{"formula": "LaIr3", "sg": "R-3m", "xc": "revPBE", "magnetization M [Bohr magnetons per atom]": 0.00}
{"formula": "KH₃Se₂O₆", "sg": "#60", "xc": "RPBE", "E_f [eV atom⁻¹]": -0.94, "measured": "formation enthalpy -1329.1 kJ/mol (polycrystal, 298.15 K, solution calorimetry)"}
{"formula": "Na₂Mg(CO₃)₂", "sg": "#148", "xc": "revPBE+D3", "aggregate shear modulus [GPa]": 37.7, "Young's modulus of a randomly oriented polycrystal [GPa]": 95.5, "ν_iso": 0.266, "C11 [GPa]": 171, "C12 [GPa]": 43.1, "C13 [GPa]": 28.8}
{"formula": "greenockite (CdS)", "xc": "revPBE", "computed band-gap energy [eV]": 1.18, "measured": "band gap 2.4 eV (bulk)"}
{"formula": "clinopyroxene LiCrGe₂O₆", "sg": "#14", "xc": "PBE+U", "C33 [GPa]": 155, "C44 [GPa]": 55.7, "C66 [GPa]": 64.2}
{"formula": "Rb₃Nb₂AsSe₁₁", "sg": "#9", "xc": "AM05", "E_f [eV atom⁻¹]": -0.73}
{"formula": "zinc-blende ZnS", "sg": "F-43m", "xc": "SCAN", "bulk modulus B [GPa]": 83, "measured": "bulk modulus 76.9 GPa (zincblende, experimental value quoted from literature)"}
{"formula": "layered perovskite Nd₂Ti₂O₇", "xc": "HSE06+D3", "remark": "of the electrons alone, at long wavelengths", "RI": 2.17, "double refraction": 0.0929}